wurtzite CdO (P63mc) (+3% biaxial strain in the (10-10) plane) was studied in HSE06, where its V/N equals 16.6 Å^3/atom. When unstrained CdO (Fm-3m) is measured, the volume is 12.94 Å³/atom (diffraction).